Computed values

compound  symmetry  case  functional  remark  result  measured
VTl$_3$SeS$_3$  R3m  -  LDA  doubtful: it includes the strain energy of another functional's geometry  E$_{form}$ -0.6 eV atom⁻¹  -
Mn2SiGe  P21  (100) surface, 4.6 Å film  PBEsol  -  work function φ 4.5 eV  -
NbSiC$_2$  P3m1  point defect Bi$_\text{Si}$ (site 2 of 3), 16.7% Bi  PBE  -  average distance from the dopant site to its 4 nearest neighbors 2.510 Å; volumetric strain based on volume per atom 9.180 %  -
wolframite NbInO$_4$  -  -  r²SCAN  -  lattice parameter a 4.863 Å; unit cell dimension b 5.803 Å; unit-cell parameter c 5.158 Å  a = 4.836, b = 5.771, c = 5.144 Å (powder X-ray diffraction, on the paper's own axes)
3R-MoSSe  R3m  sheet, 1 layer  PBE+D3(BJ)  doubtful  electron effective mass 0.55 mₑ  -
SnCuAgNi$_4$Sb  I$\bar{4}$m2  -  LDA  -  E$_{form}$ 0.0 eV atom⁻¹  -
Nb$_2$Ba$_4$O$_9$  P6$_3$/m  point defect V$_\text{Ba}$[0] (site 3 of 3), 30-atom cell  PBEsol  -  total spin moment m$_s$ of the cell 1.996 μ_B; maximum atom-resolved spin moment 0.217 μ_B  -
ordered TaSe$_{1.5}$S$_{0.5}$  P3m1  -  LDA  -  volume 20 Å3/atom  -
WVSi$_4$  C2/m  -  PBE  -  E$_{form}$ -0.4 eV atom⁻¹  -
PbSnSSe  R3m  point defect V$_\text{Sn}$[0], 28-atom cell  PBEsol  -  mean radial shift ⟨Δr⟩ of the defect's first neighbours (negative if inward) 0.099 Å; greatest distance moved by any host atom 0.172 Å  -
LiNa$_2$  P$\bar{3}$m1  -  WC  -  D(E) averaged from about 0.4 eV below to about 0.4 eV above E$_F$ 0.463 states/eV per atom; ħω_p (directional average) 5.884 eV; Drude plasma frequency for light polarized in the basal plane 5.950 eV; Drude ħω_p (c-axis component) 5.750 eV; product of resistivity and electron mean free path, averaged over directions 13.73 10⁻¹⁶ Ω m²; bulk resistivity × MFP, basal plane 13.44 10⁻¹⁶ Ω m²  -
SiGe  Pmma  -  PET-OMAD-S (machine-learned potential)  -  volume 21 Å3/atom  -
SnHfO$_4$  Cmmm  point defect V$_\text{Hf}$[0], 24-atom cell  PBEsol  -  calculated maximum gap around the Fermi energy 2.508 eV; calculated gap between the highest occupied and lowest unoccupied levels 0.000 eV  -
(11$\bar{2}$0)-oriented Ca$_2$N surface  R$\bar{3}$m  8.9 Å film  LDA  doubtful: it includes the strain energy of another functional's geometry  surface formation energy 0.9 J/m²  -
Bi$_3$Se$_4$  R$\bar{3}$m  -  PBE+D3  -  E$_{form}$ -0.3 eV atom⁻¹  formation enthalpy -204.5 kJ/mol (powder, 298 K, EMF of concentration cells)
GaAlAs2  P3m1  Hg substituting for Ga (site 3 of 3), 1 in 9  r²SCAN  doubtful  calculated maximum gap around the Fermi energy 1.096 eV  -